First-principles data

SrPdS [I41md]; r2SCAN; V/N: 21.6 A^3/atom
Mg2InSbO6 [R3], -1% axial strain in the [0001] direction; PET-OMAD-S (machine-learned potential); V/N: 11.2 A^3/atom
Ti5Mo4Ru [P4/mmm]; r2SCAN; V/N: 15.4 A^3/atom
CaSi4O4 [I41/amd]; PBEsol; V/N: 20.9 A^3/atom
SrGe4Se4S [Immm]; HSE06; V/N: 23.5 A^3/atom
CsKCa2Bi2 [P4mm]; PET-OMat-S (machine-learned potential); V/N: 44.3 A^3/atom
Zr5N4 [R-3m]; PBEsol; V/N: 13.1 A^3/atom
MgRuCuZn [Pmmm]; WC; V/N: 13.6 A^3/atom
MgPbHg2Te4 [I-42m]; HSE06; V/N: 37.9 A^3/atom
MgZnSeTe [Pmm2]; LAK; V/N: 28.6 A^3/atom
IrRh6In [P4/mmm]; r²SCAN+SOC; V/N: 14.5 A^3/atom
MgSnF6 [R-3]; PBEsol+D3 (remark: doubtful: it relaxed to a cell whose proportions differ from the given one's by over 8%); V/N: 12.7 A^3/atom
PdCo2B [Cmcm]; PBEsol; V/N: 10.1 A^3/atom
Ti3Cu [Pm-3m]; r2SCAN; V/N: 15.6 A^3/atom [measured: Ti3Cu (P4/mmm): volume 15.53 Å³/atom (diffraction)]
GaB5P6 [P3m1], -3% (10-10) biaxial strain; r2SCAN; V/N: 12.2 A^3/atom
KRbCd2Sb2Cl12 [C2]; PET-OMat-S (machine-learned potential); V/N: 33.5 A^3/atom
V4ZnC2As [P-6m2]; r²SCAN-L; V/N: 12.0 A^3/atom
SrTa2Sb2O11 [Cm]; PBEsol; V/N: 15.5 A^3/atom
CaAg2O4 [I41/a]; optPBE-vdW; V/N: 13.2 A^3/atom
AuAg2SnBi [P3m1]; MACE-MPA-0 (machine-learned potential); V/N: 25.0 A^3/atom
Cs2Rh2NiS4 [Fmmm]; PET-OMat-S (machine-learned potential); V/N: 26.3 A^3/atom
Ba4Zn6TlGaSn8 [I-42m]; HSE03; V/N: 26.9 A^3/atom
A15 Mo3Ga [Pm-3n]; r2SCAN; V/N: 15.1 A^3/atom [measured: volume 15.05 Å³/atom (35 K, diffraction)]
zinc-blende CdS [F-43m]; LDA; V/N: 23.6 A^3/atom [measured: volume 24.81 Å³/atom (diffraction)]